Calculated properties

crystal  space group  case  method  result  lab value
GaN  -  ε_biax = +0.5% in the (0001) plane  GGA-PBEsol  volume 11.4 Å^3/atom  unstrained GaN (P63mc): volume = 11.52 Å³/atom (diffraction)
tetragonal N2NbTi  P4/mmm  -  RPBE  electronic density of states near the Fermi level (within about 0.2 eV) 0.467 states/eV per atom; mean magnitude of the group velocity on the Fermi surface 7.877 10⁵ m/s  -